Computed values

Crystal; Symmetry; Case; Method; Room-temperature resistivity [μΩ-cm]; measured
IrCuAl2; P4/mmm; -; r²SCAN; 10.6; -
TiNbB; P3m1; -; r²SCAN; 36.8; -
Ba-I; -; +2.4% uniaxial deformation along [111]; PBEsol; 30.9; unstrained Ba (Im-3m): resistivity 36 μΩ cm (293 K)
rock-salt SnAs; -; +1% uniaxial deformation along [001]; r²SCAN; 10.1; unstrained SnAs (Fm-3m): resistivity 50 μΩ cm (298 K)
L12 ScPt3; -; uniaxial [001] strain of +4.5%, laterally clamped; PBEsol; 19.6; -
LaCo2B2; I4/mmm; -; PBEsol; 20.9; resistivity 70 μΩ cm (polycrystal, 300 K, DC four-probe)
delta′-NbN; P6_3/mmc; +2.4% (0001) biaxial strain, out-of-plane dimension fixed; r²SCAN; 21.1; unstrained NbN (cubic, Fm-3m): resistivity 58 μΩ cm
AlB2-type ScB2; -; -; PBEsol; 7.8; resistivity 55 μΩ cm
delta-Al3Ni2; P-3m1; +3% uniaxial deformation along [0001]; r²SCAN; 5.3; -
Au; -; (001) in-plane biaxial strain of -2%; PBEsol; 2.3; unstrained Au (fcc, Fm-3m): resistivity 2.35 μΩ cm (293 K)
NbSiAs; P4/nmm; external pressure of 6 GPa; PBEsol; 31.1; NbSiAs (P4/nmm) at ambient pressure: resistivity 410 μΩ cm (300 K)
B2 ZrRu; -; external pressure of 2 GPa; PBEsol; 6.2; -